First-principles data

S1 Se1 Zr1 (space group C2) was studied in r2SCAN meta-GGA, where its mass per unit volume equals 4.439 g/cc, its mean NN distance equals 2.612 Å, its length of lattice vector a equals 12.96 Å, its lattice constant b equals 7.525 Å, its cell parameter along the c axis equals 7.531 Å and its conventional unit-cell parameter β equals 124.5 deg. Within DFT (PBEsol), In1 O3 V1 (space group R3c) is found to have an average DOS within approximately ±0.2 eV of the Fermi level of 0.605 states/eV per atom, a spin polarisation near the Fermi level of 96.78 % and a maximum local spin moment of 1.455 μ_B. Ga1 N4 Sc1 Y2 (space group P2/m) was studied in DFT (PBEsol), where its K0 equals 178 GPa. Within PET-OMAD-S (machine-learned potential), Mn1 V3 (space group Cmmm) (uniaxial strain ∥ [001]: +2.4%, transverse dimensions constant) is found to have a total energy per atom referenced to zero strain of 5.542 meV atom⁻¹ and a σ (uniaxial, tension positive) of 6.006 GPa. As (space group Pm-3m) was studied in DFT-LDA, where its cell volume per atom equals 19.2 A^3/atom. When As (R-3m) is measured, the volume is 21.53 Å³/atom (diffraction). Ga1 In2 Sb3 (space group Imm2) was studied in DFT (PBEsol), where its lowest zone-center optical phonon frequency (negative if imaginary) equals 39.71 cm-1. Within PET-OMAD-S (machine-learned potential), Ag1 Au1 (space group Pm-3m) is found to have a cell volume per atom of 16.9 A^3/atom. Within SevenNet-0 (machine-learned potential), Nb4CN3 (space group P-3m1) is found to have a formation energy of -0.82 eV atom⁻¹. As1 Ce2 Ga1 Sb4 (space group I4mm) was studied in r2SCAN meta-GGA, where its average DOS within approximately ±0.2 eV of the Fermi level equals 0.899 states/eV per atom. Within DFT (PBE), Al1 Lu2 O6 Sc1 (space group P4/mmm) is found to have a cell volume per atom of 11.4 A^3/atom. C3 Hf2 Ti1 (space group P-3m1) was studied in SevenNet-l3i5 (machine-learned potential), where its elastic constant C44 equals 188.5 GPa. Ba3Zr3Sn2C2 (space group P-4m2) was studied in DFT (PBEsol), where its computed energy gap equals 0.00 eV.